DFT results

Within MACE-MPA-0 (machine-learned potential), tetragonal Ti2AgZn in P4/mmm, #123 is found to have an elastic stiffness constant C44 of 78.90 GPa, a Voigt-Reuss-Hill Poisson ratio ν_VRH of 0.336, a longitudinal sound velocity v_l (polycrystalline) of 5.076 km/s, a transverse sound velocity v_t of the polycrystalline aggregate of 2.526 km/s and an elastic-constant Debye temperature T_D of 331.5 K.
Within revPBE+D3(BJ), wurtzite ZnSe in P63mc is found to have an atomic volume of 22 A^3/atom. As measured, ZnSe (P63mc) has a volume of 22.39 Å³/atom (diffraction).
Within PBEsol, trigonal YScGa2O6 in P-3m1, #164 (+1.5% isotropic strain within the (10-10) plane) is found to have a hole conductivity effective mass (directional harmonic mean) of 1.160 m_e, an energy relative to the unstrained structure of 4.052 meV/atom and an average of the two in-plane principal stresses (tension taken as positive) of 3.887 GPa.
ThNi2Si2 in I4/mmm was studied in PBEsol, where its compression modulus equals 165 GPa.
Within PBE0, rutile (TiO2) (at a pressure of 6 GPa) is found to have a computed E_gap of 4.1 eV. Experimentally, TiO2 (rutile, P42/mnm) at ambient pressure has a band gap of 3.0 eV (direct).
rhombohedral SrZnSn2O6 in R3, #146 was studied in PW91+U (remark: doubtful), where its hole conductivity effective mass (directional harmonic mean) equals 3.209 m_e.
Within LDA, CuAlCl2Br2 in Cm (+2% uniaxial strain along [010]) is found to have an atomic volume of 22 A^3/atom.
Within LAK, W4Mo3 in Fmmm (-0.5% biaxial strain in the (001) plane) is found to have a density of states within about 0.2 eV of the Fermi energy of 0.441 states/eV per atom, an energy relative to the unstrained structure of 1.453 meV/atom and an average of the two in-plane principal stresses (tension taken as positive) of -2.576 GPa.
tetragonal TiWTe8 in P422, #89 was studied in PBEsol, where its atomic volume equals 28 A^3/atom.
hexagonal MoReSe4 in P-6m2, #187 (using the MoReS4 cell parameters) was studied in LDA, where its density of states within about 0.2 eV of the Fermi energy equals 0.459 states/eV per atom.
Na2CaOF2 in P4/mmm (+0.5% uniaxial strain along [001]) was studied in PBE, where its average transverse strain equals -0.133 %.
InF3 in Pm-3m was studied in BLYP, where its atomic volume equals 19 A^3/atom. In experiments on InF3 (R-3c), the volume is 15.19 Å³/atom (diffraction).
Mo4S6SeTe in P3m1 was studied in PBE+D3(BJ) (remark: doubtful: the gap is so narrow that the bands may be inverted), where its electron band mass equals 0.64 m_e.
Within PET-OMat-S (machine-learned potential), trigonal ordered In0.5Ga0.5N in P3m1, #156 (+1% isotropic strain within the (10-10) plane) (remark: without LO-TO splitting) is found to have a highest Γ-point phonon frequency of 608 1/cm.
Within r2SCAN, hexagonal CuIn2GeO6 in P-6m2, #187 (-1.2% isotropic strain within the (0001) plane) is found to have a magnetic moment per atom of 0.1 Bohr magnetons per atom.
Within PBE, PdSe2 in Pa-3 (remark: without LO-TO splitting) is found to have a highest Γ-point phonon frequency of 210 1/cm. When PdSe2 (orthorhombic puckered pentagonal layered, Pbca) is measured, the highest zone-centre phonon is 271.5 cm⁻¹ (300 K, Raman).
Within MACE-MPA-0 (machine-learned potential), hexagonal LaLi2Al3 in P6/mmm, #191 (remark: without LO-TO splitting) is found to have a highest Γ-point phonon frequency of 468 1/cm.
rhombohedral ordered In0.5GaAl0.5S3 in R3, #146 was studied in MACE-MPA-0 (machine-learned potential), where its formation enthalpy equals -0.6 eV per atom.
Within SevenNet-l3i5 (machine-learned potential), Sc2YN3 in I4/mmm (on the lattice of Sc2InN3) is found to have a compression modulus of 223 GPa.
beta-quartz SiO2 (+3% isotropic strain within the (11-20) plane) was studied in HSE06, where its computed direct gap E_g,dir equals 7.460 eV. As measured, unstrained SiO2 (P42/mnm) has an optical gap of 8.75 eV (single crystal, 290 K, optical absorption threshold).
rhombohedral ordered Mg1.5Zn0.5SnO4 in R-3m, #166 (under uniaxial strain of +1.6% in the [0001] direction) was studied in PET-OMat-S (machine-learned potential), where its atomic volume equals 12 A^3/atom.
Within r2SCAN, a free-standing 2D crystal of Bi2InSbSe6 is found to have an electron band mass of 0.20 m_e.
Within PBE, hexagonal NbSiC2 in P6_3mc, #186 is found to have an atomic volume of 12 A^3/atom.
Within PBEsol, AgTlTe in Pnma is found to have a compression modulus of 46 GPa.
tetragonal SnSi2 in I-4m2, #119 (+0.8% isotropic strain within the (110) plane) was studied in LDA, where its energy relative to the unstrained structure equals 1.163 meV/atom and its average of the two in-plane principal stresses (tension taken as positive) equals 0.977 GPa.
hexagonal LiCaP in P-62m, #189 (+2% biaxial strain parallel to (0001), zero out-of-plane strain) was studied in GW (G₀W₀@PBE), where its computed E_gap equals 2.6 eV.
SnMgO2 in P21/m (-1% biaxial strain in the (001) plane) was studied in PBE0@PBE, where its computed E_gap equals 3.2 eV.
orthorhombic ordered Ge0.5Si0.5O2 in Cmmm, #65 (+0.8% isotropic strain within the (001) plane) was studied in GW (G₀W₀@PBE), where its computed E_gap equals 4.9 eV.
hexagonal AuCd in P-6m2, #187 was studied in TPSS, where its density of states within about 0.2 eV of the Fermi energy equals 0.315 states/eV per atom.
Within LDA, PtNi3GeSi3 in Pm (+3% uniaxial strain along [001]) is found to have a density of states within about 0.2 eV of the Fermi energy of 0.365 states/eV per atom.
Within EAM (force field), B2 CoFe in Pm-3m is found to have an atomic volume of 11 A^3/atom. As measured, it has a volume of 11.66 Å³/atom (diffraction).
orthorhombic ordered Sc0.5Al0.5N in Pna2_1, #33 (-2.25% biaxial strain parallel to (100), zero out-of-plane strain) was studied in PBEsol, where its energy relative to the unstrained structure equals 13.06 meV/atom and its average of the two in-plane principal stresses (tension taken as positive) equals -8.118 GPa.